{"formula": "hexagonal PdPtSi", "sg": "P-62m", "xc": "SevenNet-l3i5 (machine-learned potential)", "VRH shear modulus G [GPa]": 27.94, "Young's modulus E in the Hill approximation [GPa]": 79.84, "C11 [GPa]": 235.3, "C12 [GPa]": 198.4, "C13 [GPa]": 162.2, "C33 [GPa]": 199.2}
{"formula": "monoclinic Al8Cu3Ir", "sg": "C2", "xc": "SevenNet-0 (machine-learned potential)", "VRH shear modulus G [GPa]": 5.96, "Young's modulus E in the Hill approximation [GPa]": 17.53}
{"formula": "rutile TiO2", "sg": "P42/mnm", "measured": "shear modulus = 113.1 GPa (rutile), Young's modulus = 283 GPa (rutile, ceramic), C11 = 271.43 GPa (rutile, single crystal, 298 K), C12 = 176.6 GPa (rutile), C13 = 147 GPa (rutile, single crystal)", "xc": "DFT (PBE)", "VRH shear modulus G [GPa]": 109.4, "Young's modulus E in the Hill approximation [GPa]": 279.2, "C11 [GPa]": 258.2, "C12 [GPa]": 168.6, "C13 [GPa]": 148.3}
{"formula": "monoclinic Bi2In2Pt", "sg": "C2/c", "xc": "PET-OMat-S (machine-learned potential)", "VRH shear modulus G [GPa]": 15.88, "Young's modulus E in the Hill approximation [GPa]": 43.38}
{"formula": "cinnabar HgTe", "sg": "P3121", "measured": "HgTe (F-43m): shear modulus = 14.7 GPa, Young's modulus = 39.4 GPa (290 K, Hill average from single-crystal stiffnesses)", "xc": "PET-MAD-S 1.6 (machine-learned potential)", "VRH shear modulus G [GPa]": 7.19, "Young's modulus E in the Hill approximation [GPa]": 18.56, "C11 [GPa]": 24.17, "C12 [GPa]": 5.00, "C13 [GPa]": 12.43, "C33 [GPa]": 29.14}
{"formula": "cubic perovskite O3PbSn", "case": "5 GPa", "xc": "DFT (PBE)", "VRH shear modulus G [GPa]": 88.39, "Young's modulus E in the Hill approximation [GPa]": 223.0, "C11 [GPa]": 280.1, "C12 [GPa]": 93.81, "C44 [GPa]": 85.36}
{"formula": "monoclinic Ag2CoCu", "sg": "P2/m", "xc": "EAM (force field)", "VRH shear modulus G [GPa]": 42.83, "Young's modulus E in the Hill approximation [GPa]": 116.2, "Poisson's ratio (Voigt–Reuss–Hill average)": 0.357, "polycrystalline longitudinal sound velocity [km/s]": 4.472, "transverse wave speed c_T in a polycrystalline solid [km/s]": 2.110, "Θ_D (elastic) [K]": 289.3}
{"formula": "tetragonal AuNaTe", "sg": "P4/nmm", "xc": "DFT-LDA", "VRH shear modulus G [GPa]": 8.20, "Young's modulus E in the Hill approximation [GPa]": 23.06, "C11 [GPa]": 76.09, "C12 [GPa]": 12.50, "C13 [GPa]": 32.34, "C33 [GPa]": 63.61}
{"formula": "monoclinic IO4PSb4", "sg": "C2/m", "xc": "MACE-MPA-0 (machine-learned potential)", "VRH shear modulus G [GPa]": 14.99, "Young's modulus E in the Hill approximation [GPa]": 38.33, "Poisson's ratio (Voigt–Reuss–Hill average)": 0.279, "polycrystalline longitudinal sound velocity [km/s]": 2.924, "transverse wave speed c_T in a polycrystalline solid [km/s]": 1.620, "Θ_D (elastic) [K]": 196.0}
{"formula": "tetragonal N2OZr2", "sg": "I4/mmm", "xc": "MACE-MPA-0 (machine-learned potential)", "VRH shear modulus G [GPa]": 19.42, "Young's modulus E in the Hill approximation [GPa]": 55.51, "Γ-point frequency of the computational cell's topmost phonon branch [cm^-1]": 735.6, "Poisson's ratio (Voigt–Reuss–Hill average)": 0.429, "polycrystalline longitudinal sound velocity [km/s]": 6.173, "transverse wave speed c_T in a polycrystalline solid [km/s]": 2.172}
{"formula": "trigonal ordered Mg0.5Zn0.5Se", "sg": "P3m1", "xc": "PET-OMat-S (machine-learned potential)", "VRH shear modulus G [GPa]": 19.59, "Young's modulus E in the Hill approximation [GPa]": 51.84, "C11 [GPa]": 76.23, "C12 [GPa]": 37.78, "C13 [GPa]": 30.68, "C33 [GPa]": 89.00}
{"formula": "hexagonal AlC2Nb", "sg": "P63mc", "xc": "PET-OMAD-S (machine-learned potential)", "VRH shear modulus G [GPa]": 51.13, "Young's modulus E in the Hill approximation [GPa]": 137.9, "C11 [GPa]": 256.6, "C12 [GPa]": 146.7, "C13 [GPa]": 123.7, "C33 [GPa]": 150.1}
{"formula": "tetragonal BiGa4Sb3", "sg": "P-4m2", "xc": "DFT (PBE)", "VRH shear modulus G [GPa]": 23.07, "Young's modulus E in the Hill approximation [GPa]": 58.03, "C11 [GPa]": 74.92, "C12 [GPa]": 20.60, "C13 [GPa]": 27.62, "C33 [GPa]": 58.56}
{"formula": "rhombohedral GeMgSSe", "sg": "R3m", "xc": "PET-MAD-S 1.6 (machine-learned potential)", "VRH shear modulus G [GPa]": 26.55, "Young's modulus E in the Hill approximation [GPa]": 69.63, "C11 [GPa]": 105.7, "C12 [GPa]": 46.21, "C13 [GPa]": 35.63, "C33 [GPa]": 108.2}
{"formula": "Ni2PBr", "sg": "P-4m2", "xc": "PET-OMat-S (machine-learned potential)", "VRH shear modulus G [GPa]": 13.59, "Young's modulus E in the Hill approximation [GPa]": 38.28, "C11 [GPa]": 100.4, "C12 [GPa]": 24.56, "C13 [GPa]": 67.46, "C33 [GPa]": 169.3}
{"formula": "Cd3ZnTe4", "sg": "P3m1", "xc": "PET-OMat-S (machine-learned potential)", "VRH shear modulus G [GPa]": 14.50, "Young's modulus E in the Hill approximation [GPa]": 38.32, "C11 [GPa]": 55.33, "C12 [GPa]": 28.68, "C13 [GPa]": 21.68, "C33 [GPa]": 67.62}
{"formula": "tetragonal La2O3", "sg": "P-4m2", "xc": "DFT (PBEsol)", "VRH shear modulus G [GPa]": 38.94, "Young's modulus E in the Hill approximation [GPa]": 103.1, "C11 [GPa]": 168.9, "C12 [GPa]": 76.32, "C13 [GPa]": 56.59}
{"formula": "alpha-Al2O3", "sg": "R-3c", "measured": "shear modulus = 162 GPa (isotropic average), Young's modulus = 400 GPa (corundum), C11 = 495 GPa (sapphire (corundum), 298 K), C12 = 162.6 GPa (sapphire, single crystal), C13 = 110.9 GPa (single crystal, 300 K)", "xc": "RPBE", "VRH shear modulus G [GPa]": 146.6, "Young's modulus E in the Hill approximation [GPa]": 360.4, "C11 [GPa]": 431.2, "C12 [GPa]": 136.7, "C13 [GPa]": 102.2}
{"formula": "tetragonal ordered Sr0.5Ca0.5HfO3", "sg": "P4/mmm", "xc": "MACE-MPA-0 (machine-learned potential)", "VRH shear modulus G [GPa]": 89.05, "Young's modulus E in the Hill approximation [GPa]": 226.9, "C11 [GPa]": 339.8, "C12 [GPa]": 81.91, "C13 [GPa]": 80.09, "C33 [GPa]": 341.8}
{"formula": "rhombohedral ordered Sc0.5Al0.5N", "sg": "R-3m", "xc": "PET-OMat-S (machine-learned potential)", "VRH shear modulus G [GPa]": 140.7, "Young's modulus E in the Hill approximation [GPa]": 346.9, "C11 [GPa]": 437.9, "C12 [GPa]": 126.0, "C13 [GPa]": 87.46, "C33 [GPa]": 468.2}
{"formula": "trigonal AlAs3B2", "sg": "P3m1", "xc": "DFT (PBEsol)", "VRH shear modulus G [GPa]": 70.66, "Young's modulus E in the Hill approximation [GPa]": 172.4, "C11 [GPa]": 196.8, "C12 [GPa]": 43.05, "C13 [GPa]": 48.14, "C33 [GPa]": 258.5}
{"formula": "In6PAs2Sb3", "sg": "P3m1", "xc": "r2SCAN meta-GGA", "VRH shear modulus G [GPa]": 24.73, "Young's modulus E in the Hill approximation [GPa]": 63.75, "C11 [GPa]": 86.93, "C12 [GPa]": 34.33, "C13 [GPa]": 28.35, "C33 [GPa]": 97.44}
{"formula": "wurtzite InN", "sg": "P63mc", "measured": "C12 = 104 GPa (wurtzite, 300 K); InN (P63mc): C11 = 225 GPa (film, grazing-incidence inelastic x-ray scattering), C13 = 108 GPa (film, grazing-incidence inelastic x-ray scattering), C33 = 265 GPa (film, grazing-incidence inelastic x-ray scattering)", "xc": "PET-OMAD-S (machine-learned potential)", "VRH shear modulus G [GPa]": 49.13, "Young's modulus E in the Hill approximation [GPa]": 130.8, "C11 [GPa]": 199.4, "C12 [GPa]": 102.0, "C13 [GPa]": 86.89, "C33 [GPa]": 213.5}
{"formula": "rhombohedral ordered CuTa0.5Nb0.5O3", "sg": "R-3", "xc": "MACE-MPA-0 (machine-learned potential)", "VRH shear modulus G [GPa]": 64.78, "Young's modulus E in the Hill approximation [GPa]": 175.3, "Poisson's ratio (Voigt–Reuss–Hill average)": 0.353, "polycrystalline longitudinal sound velocity [km/s]": 6.302, "transverse wave speed c_T in a polycrystalline solid [km/s]": 3.001, "Θ_D (elastic) [K]": 445.6}